Simulation summary

DFT (PBEsol) predicts that Cs2LiVO4 (Cmc21) (-1% biaxial strain in the (001) plane) has a longest distance from Li to its first shell of neighbours of 2.048 Å and a strain normal to the (001) plane of 0.563 %.
DFT (PBE) gives CoAg2Al (P3m1) (spins alternating (10-10) planes) a volume of 15.3 Å³ per atom.
PBE+rVV10L gives Heusler LiPd2Ge (Fm-3m) a lowest optical phonon at the zone centre (negative if imaginary) of 126.0 cm⁻¹.
As measured, unstrained SiO2 (P3221) has a volume of 12.56 Å³/atom (diffraction). non-SCC DFTB (tight binding) predicts that α-quartz silicon(IV) oxide (P3221) (-0.75% biaxial strain in the (11-20) plane) has a volume of 12.1 Å³ per atom.
DFT (PBE) gives HfTi3O8 (Cm) (at 5 GPa) a longest distance from Hf to its first shell of neighbours of 2.267 Å and a change in volume of -2.862 %.
MACE-MPA-0 (machine-learned potential) gives InGaAl2N4 (P-42m) (+4.5% biaxial strain in the (100) plane) an energy relative to the unstrained cell of 31.13 meV/atom and a mean in-plane stress, positive in tension of 8.395 GPa.
DFT (PBEsol) gives β-antimony dioxide (-1.5% uniaxial strain along [100]) a longest distance from Sb to its first shell of neighbours of 2.210 Å and a mean transverse strain of 0.310 %.
DFT (PBE) gives GaAl5N6 (P31m) (+2% biaxial strain in the (11-20) plane, other dimensions held) a lowest optical phonon at the zone centre (negative if imaginary) of 199.3 cm⁻¹, a mean electronic relative permittivity of 4.851 and a long-wavelength refractive index (mean over directions) of 2.203.
HSE06@PBE gives ilmenite-type zinc metagermanate (at 4.5 GPa) a calculated smallest direct gap of 4.696 eV.
DFT (PBE) predicts that δ2-molybdenum mononitride (+1.5% biaxial strain in the (0001) plane, other dimensions held) has a mean distance to the nearest neighbour of 2.196 Å, a shortest distance from N to its first shell of neighbours of 2.196 Å and a longest distance from N to its first shell of neighbours of 2.196 Å.
SevenNet-l3i5 (machine-learned potential) gives Cu6AlSi (Pmm2) a volume of 12.2 Å³ per atom.
r2SCAN meta-GGA gives RhHgPb4 (I422) (-0.75% uniaxial strain along [100]) a density of states within about 0.2 eV of the Fermi level of 0.553 states/eV per atom, an energy relative to the unstrained cell of 0.191 meV/atom and a uniaxial stress, positive in tension of -0.319 GPa.
Measurements on CuSbS2 (Pnma) find a volume of 20.70 Å³/atom (diffraction). DFT (PBE) gives CuSbS2 (copper antimony disulphide) (R-3m) a volume of 19.3 Å³ per atom.
As measured, unstrained WO3 (P21/c) has a smallest direct gap of 3.5 eV (direct optical gap, photoelectrochemical). GW (G₀W₀@PBE) predicts that WO3 (Pm-3m) (-3% uniaxial strain along [110]) has a calculated smallest direct gap of 1.946 eV.
DFT (PBE) predicts that RuCuAl2 (P4/mmm) (-2% biaxial strain in the (100) plane) has a lattice constant c of 5.607 Å, a density of 6.870 g/cm³, a mean distance to the nearest neighbour of 2.575 Å, a shortest distance from Al to its first shell of neighbours of 2.565 Å, a longest distance from Al to its first shell of neighbours of 3.133 Å and a strain normal to the (100) plane of 2.101 %.
PET-OMAD-S (machine-learned potential) gives InGa3N4 (Pm) (-1% uniaxial strain along [010]) an energy relative to the unstrained cell of 0.891 meV/atom and a uniaxial stress, positive in tension of -2.304 GPa.
DFT-LDA gives ZnCd2Hg3S3Te3 (Cm) (-0.5% biaxial strain in the (001) plane) an energy relative to the unstrained cell of 0.414 meV/atom and a mean in-plane stress, positive in tension of -0.480 GPa.
DFT (PBEsol) predicts that InGaPSb (R3m) has a formation energy of -0.17 eV per atom.
DFT-LDA gives ScGaN2 (R-3m) a formation energy of -1.31 eV per atom.
PET-OMAD-S+D3(BJ) (machine-learned potential) predicts that WMoSe4 (P-6m2) (+0.75% biaxial strain in the (0001) plane) (remark: without LO-TO splitting) has a highest zone-center phonon of 355 cm⁻¹.
DFT (PBE) gives W5Nb (Cmmm) a density of states within about 0.2 eV of the Fermi level of 0.430 states/eV per atom, a shear modulus (Hill average) of 132.0 GPa and a Young's modulus (Hill average) of 342.3 GPa.
optB88-vdW gives HfMoSe4 (P-3m1) (+1.5% biaxial strain in the (0001) plane) a calculated band gap of 0.00 eV.
HSE06@PBE gives β-trigermanium tetranitride (P63/m) (+3.6% uniaxial strain along [1-100]) a calculated smallest direct gap of 3.345 eV.
DFT (PBEsol) predicts that TiNiGeSi (Pm) has a lattice constant a of 5.944 Å, a lattice constant b of 2.892 Å, a lattice constant c of 6.495 Å, a density of 6.168 g/cm³, a mean distance to the nearest neighbour of 2.413 Å and a β of the conventional cell of 91.45 °.
GFN1-xTB (tight binding) predicts that Al4P2AsSb (Pmm2) (at 1.5 GPa) has a volume of 21.7 Å³ per atom.
rev-vdW-DF2 gives Mo4SeTe7 (Pm) (-2.4% biaxial strain in the (001) plane) a volume of 23.9 Å³ per atom.
PET-OMat-S (machine-learned potential) predicts that GeCuTe2 (P4/mmm) has an elastic constant C44 of 14.60 GPa, a Poisson's ratio (Hill average) of 0.327, a longitudinal speed of sound in a polycrystal of 3.482 km/s, a transverse speed of sound in a polycrystal of 1.764 km/s and an elastic Debye temperature of 205.0 K.
HSEsol predicts that Pb2O3 (dilead trioxide) (P21/c) (+2.4% uniaxial strain along [100]) has a calculated band gap of 1.91 eV.
PBEsol+SOC gives an ultrathin sheet of InNbS3 (-0.75% biaxial strain in its plane) (remark: doubtful) a density of states within about 0.2 eV of the Fermi level of 0.371 states/eV per atom.
DFT (PBE) predicts that InCu7O4 (C2/m) (+2.4% biaxial strain in the (001) plane) has a longest distance from O to its first shell of neighbours of 1.896 Å.
DFT (PBEsol) predicts that RhCoCuAl (F-43m) has a calculated band gap of 0.00 eV.
DFT (PBEsol) gives MgCdSc4O8 (F-43m) (on the lattice of MgCdIn4O8) a mean distance to the nearest neighbour of 2.144 Å and a mean distance from the Sc site to its 6 nearest neighbours of 2.155 Å.